{"compound": "Mg9La16Y2", "space_group": "#12", "system": "pair in the close arrangement", "method": "HISS", "density of states within about 0.4 eV of the Fermi level [states/eV per atom]": 0.935}
{"compound": "Heusler MnCo2Si", "space_group": "Fm-3m", "system": "Na substituting for Si, 1 in 8", "method": "DFT (PBEsol)", "substitution energy [eV]": 4.66}
{"compound": "In2Al5P3As4", "space_group": "#1", "system": "neutral indium vacancy (next to 1 As and 3 P), 42 atoms per supercell", "method": "PBEsol+D3", "net spin moment of the cell [μB]": 0.947, "largest spin moment on one atom [μB]": 0.198}
{"compound": "fcc Zr", "system": "neutral zirconium self-interstitial, 27 atoms per supercell", "method": "HISS", "density of states within about 0.4 eV of the Fermi level [states/eV per atom]": 1.121}
{"compound": "InSn2Se4", "space_group": "#122", "method": "r2SCAN meta-GGA", "density of states within about 0.4 eV of the Fermi level [states/eV per atom]": 0.263}
{"compound": "TiPd", "system": "(100)-cut slab, approximately 11 Å thick", "method": "HSE06 hybrid DFT", "work function [eV]": 4.03}
{"compound": "B3Si", "space_group": "#74", "system": "substitutional selenium impurity at the silicon site (site 1 of 2), 1 of 16 replaced", "method": "HISS", "remark": "doubtful: the cell isn't fully relaxed", "calculated widest gap near the Fermi level [eV]": 1.953, "calculated gap between filled and empty levels [eV]": 1.953, "experiment": "undoped B3Si (Imma): band gap = 2.0 eV (diffuse reflectance)"}
{"compound": "TiPtS2Se2", "space_group": "#6", "system": "neutral antisite selenium on the platinum sublattice, 24-atom supercell, elemental reference states", "method": "HSE06 hybrid DFT", "remark": "doubtful: it includes the strain energy of another functional's geometry", "defect formation energy [eV]": 2.52}
{"compound": "NiTa2O6", "space_group": "P42/mnm", "system": "Au substituting for Ta, 1 in 8", "method": "B3LYP", "calculated widest gap near the Fermi level [eV]": 2.631, "calculated gap between filled and empty levels [eV]": 2.631, "net spin moment of the cell [μB]": 8, "largest spin moment on one atom [μB]": 1.725}
{"compound": "ScZrGa4", "space_group": "Imm2", "method": "r2SCAN+SOC", "density of states within about 0.4 eV of the Fermi level [states/eV per atom]": 0.381}
{"compound": "Ti5In2Sn", "space_group": "#139", "system": "(100) slab, 10.3 Å thick film", "method": "HSE06 hybrid DFT", "calculated band gap [eV]": 0.00}
{"compound": "Fr5AuBr4", "space_group": "#69", "system": "substitutional sulfur impurity at the bromine site (site 2 of 2), 1 of 12 replaced", "method": "r2SCAN meta-GGA", "calculated widest gap near the Fermi level [eV]": 2.099, "calculated gap between filled and empty levels [eV]": 0.701}
{"compound": "MgRu2Ge2", "space_group": "#139", "method": "PET-OMAD-S (machine-learned potential)", "energy of formation [eV/atom]": -0.24}
{"compound": "MgTaIrZn", "space_group": "F-43m", "system": "Ru substituting for Ir, 1 in 8", "method": "AM05", "remark": "doubtful: it includes the strain energy of another functional's geometry", "substitution energy [eV]": 0.92}
{"compound": "V2Mo3", "space_group": "#166", "method": "DFT (PBEsol)", "volume [Å³/atom]": 14.4}
{"compound": "CoPt4Zn", "space_group": "P4/mmm", "method": "DFT (PBEsol)", "elastic constant C13 [GPa]": 194.8, "elastic constant C33 [GPa]": 323.4, "elastic constant C44 [GPa]": 102.4, "largest spin moment on one atom [μB]": 1.939, "Poisson's ratio (Hill average)": 0.332, "longitudinal speed of sound in a polycrystal [km/s]": 4.571}